Computed values

HSE06 predicts that Ca2C (Fm-3m) has an E_form of 0.36 eV per atom.

mBEEF gives CuPd2Sn (P4/mmm) (remark: doubtful: it includes the strain energy of another functional's geometry) an excess enthalpy over a mechanical mixture of Pm-3m Pd3Sn and Pm-3m Cu3Sn of -59.16 meV/atom.

r2SCAN predicts that ZnZr3N (Pmmm) has an E_form of -0.86 eV per atom.

r2SCAN gives Cu8SeO3 (F-43m) (remark: doubtful: the cell and its end members may not have kept one structure) an excess enthalpy over a mechanical mixture of Pn-3m Cu2O and Pn-3m Cu2Se of 103.0 meV/atom.

optB88-vdW predicts that LuIn2AuO6 (P-1) has a calculated min. direct gap of 1.623 eV.

PBEsol gives Fr2NbSeI4Cl (I4mm) a volume of 39.2 Å^3/atom.

HSE06+D3(BJ) gives 1T-NbSe2 (P-3m1) (+5.4% shear strain between [11-20] and [0001]) (remark: without LO-TO splitting) a highest phonon wavenumber at q = 0 (without LO–TO splitting) of 336 1/cm.

HSE06 predicts that CuAu2In4 (R-3m) (remark: without LO-TO splitting) has a highest phonon wavenumber at q = 0 (without LO–TO splitting) of 200 1/cm.

r2SCAN gives Ga5P3As2 (Cm) a B0 of 81 GPa.

r²SCAN+SOC gives Ti2HfZn3 (P4/mmm) an E_form of -0.23 eV per atom.

MACE-MPA-0 (machine-learned potential) predicts that Na2CdZn3AlGaO8 (P1) has a B0 of 98 GPa.

PBEsol predicts that IrO2 (iridium oxide) (P42/mnm) ([100], [001] shear strain component = +1.12%) (remark: without LO-TO splitting) has a highest phonon wavenumber at q = 0 (without LO–TO splitting) of 750 1/cm. Experiment gives unstrained IrO2 (rutile, P42/mnm) a highest zone-centre phonon of 752 cm⁻¹ (Raman scattering).

rVV10 predicts that TiSSe (P3m1) (remark: without LO-TO splitting) has a highest phonon wavenumber at q = 0 (without LO–TO splitting) of 353 1/cm.

PET-OMAD-S (machine-learned potential) predicts that Ti2CuPdGa2 (P-6m2) has a B0 of 133 GPa.

AM05 gives BaCu2Ga (R-3m) a density of states N(E) averaged over approximately EF ± 0.2 eV of 0.507 states/eV per atom and a ⟨vF⟩ of 5.714 10⁵ m/s.

PBEsol predicts that W2RuIr (I4/mmm) has a resistivity ρ at 300 K of 10.3 micro-ohm cm.

DD-PBE0 predicts that Cd3HgF8 (Pm) has a calculated band gap of 5.79 eV.

r2SCAN gives K2GeSeTe (P21/m) a volume of 36.5 Å^3/atom.

mTASK gives Li2TlP (Fm-3m) a me* of 0.09 m_0.

PBEsol gives YTi2N3 (P-3m1) (remark: without LO-TO splitting) a highest phonon wavenumber at q = 0 (without LO–TO splitting) of 582 1/cm.

PET-MAD-S 1.6 (machine-learned potential) predicts that Cd2Si2PSbAs2 (C2) (remark: without LO-TO splitting) has a highest phonon wavenumber at q = 0 (without LO–TO splitting) of 440 1/cm.

PBEsol gives Rb3YCl6 (R-3) a volume of 34.6 Å^3/atom.

HSE06 gives CsSbSTe (R3m) a calculated min. direct gap of 2.053 eV and a direction-averaged hole mass mh (harmonic mean) of 0.573 m_0.

PBEsol predicts that Au3InSb2 (I4/mmm) ([100], [001] shear strain component = +5.4%) has a density of states N(E) averaged over approximately EF ± 0.2 eV of 0.426 states/eV per atom, an E_strained − E_unstrained of 0.887 meV/atom and a stress in shear of 0.229 GPa.

HSE06 gives Cd3Zn3S2Te4 (Cm) (ε_biax = +0.5% in the (001) plane) a lowest optical-branch frequency at the BZ center (negative for an imaginary mode) of 27.42 1/cm.

rSCAN predicts that NbSn (P213) has a density of states N(E) averaged over approximately EF ± 0.2 eV of 0.439 states/eV per atom.

PBEsol gives HfZrSn2S8 (C2/m) an E_form of -0.95 eV per atom.

PET-MAD-S 1.6 (machine-learned potential) gives MgAgBi (P4/nmm) an E_form of -0.14 eV per atom.

r2SCAN predicts that Ga4BP4Sb (R3m) (external pressure of 9 GPa) has a unit-cell parameter a of 3.701 Å, a cell parameter along the c axis of 46.37 Å, a calculated density of 4.849 g cm⁻³, a mean nearest-neighbour (NN) spacing of 2.253 Å, a distance from gallium to the closest atom in its first coordination shell of 2.252 Å and a maximum distance from Ga to its first-shell neighbors of 2.457 Å.

LAK gives Ag8In (I4/mmm) (remark: doubtful: it includes the strain energy of another functional's geometry) an E_form of 0.05 eV per atom.

RPA@r²SCAN gives LaHBr2 (R3m) an E_form of -1.84 eV per atom.

EAM (force field) predicts that Ti4MoNi (P4/mmm) has a volume of 16.1 Å^3/atom.